Calculated properties

| compound | symmetry | case | experimental value | functional | remark | result |
|---|---|---|---|---|---|---|
| cubic Er-Au-Zn compound ErAuZn4 | F-43m, #216 | - | - | DFT (PBEsol) | - | largest spin moment on one atom 2.426 μB |
| AgBi3O6 | P2/m | on the lattice of CuBi3O6 | - | MGGAC | doubtful | hole mass (harmonic mean over directions) 2.043 m_e |
| Ti6Mn5Al | Immm | - | - | MS-PBEl | doubtful: it includes the strain energy of another functional's geometry | formation energy -0.26 eV/atom |
| orthorhombic Hf-Ru-Co compound Hf4Ru3Co | Pmmm, #47 | under biaxial strain of +1% in the (001) plane | - | PBEsol+SOC | - | magnetic moment 0.07 μB/atom |
| rhombohedral In5N2As3 | R3m, #160 | - | - | SCAN+rVV10 | - | density of states within about 0.2 eV of the Fermi level 0.094 states/eV per atom |
| zinc-blende CdSe | F-43m, #216 | uniaxially strained by +1.5% along [111] | unstrained CdSe (P63mc): hole mass 0.6 m_e; unstrained CdSe (zincblende, F-43m): band gap 1.7 eV (300 K) | HSE06 hybrid DFT | - | calculated smallest direct gap 1.444 eV; hole mass (harmonic mean over directions) 0.276 m_e; energy relative to the unstrained cell 0.587 meV/atom; uniaxial stress, positive in tension 0.914 GPa |
| MgCd4S4Te | R3m | +2.4% uniaxial strain along [0001] | - | HSE06 hybrid DFT | - | mean transverse strain -0.683 % |
| Ba2LuRuO6 | Fm-3m | - | ordered moment 2.43 μB (powder, for Ru, 5 K, elastic neutron scattering) | DFT (PBEsol) | - | largest spin moment on one atom 1.830 μB |
| rhombohedral Cd6BeS3Te4 | R3m, #160 | - | - | DFT (PBEsol) | - | volume 28.2 Å³/atom |
| orthorhombic Cu2CrSiSe4 | Pmn2_1, #31 | under biaxial strain of +2.4% in the (100) plane | - | vdW-DF2 | - | density of states within about 0.4 eV of the Fermi level 0.390 states/eV per atom; spin polarisation near the Fermi level 97.73 %; largest spin moment on one atom 3.595 μB |
| rhombohedral Ta-Nb-Co compound Ta3Nb4Co6 | R-3m, #166 | under biaxial strain of -1.5% in the (0001) plane | - | MACE-MPA-0 (machine-learned potential) | - | volume 14.2 Å³/atom |
| A15-type V3Ge | - | shear strain of +1.12% between the [001] and [110] directions | - | HSE06 hybrid DFT | - | density of states within about 0.2 eV of the Fermi level 0.968 states/eV per atom; energy relative to the unstrained cell -0.344 meV/atom; shear stress 0.163 GPa |
| monoclinic cobalt titanium silicide CoTi2Si2 | C2/m, #12 | - | - | optB88-vdW | - | density of states within about 0.2 eV of the Fermi level 0.779 states/eV per atom |
| Ta4Nb3 | I4/mmm | - | - | PET-OMat-S (machine-learned potential) | - | elastic constant C44 12.27 GPa; Poisson's ratio (Hill average) 0.446; longitudinal speed of sound in a polycrystal 3.969 km/s; transverse speed of sound in a polycrystal 1.236 km/s; elastic Debye temperature 159.1 K |
| hexagonal Y-Zn-Pb compound YZnPb | P6_3/mmc, #194 | under biaxial strain of -2.25% in the (11-20) plane | - | r2SCAN meta-GGA | - | lattice constant a 4.469 Å; lattice constant c 15.92 Å; density 8.560 g/cm³; mean distance to the nearest neighbour 2.808 Å; shortest distance from Zn to its first shell of neighbours 2.695 Å; longest distance from Zn to its first shell of neighbours 2.946 Å |
| trigonal indium gallium aluminum arsenide In2GaAlAs4 | P3m1, #156 | using the In2GaAlP4 cell parameters | - | PET-OMAD-S (machine-learned potential) | - | shear modulus (Hill average) 22.19 GPa; Young's modulus (Hill average) 61.84 GPa; elastic constant C11 122.6 GPa; elastic constant C12 90.87 GPa; elastic constant C13 68.58 GPa; elastic constant C33 169.1 GPa |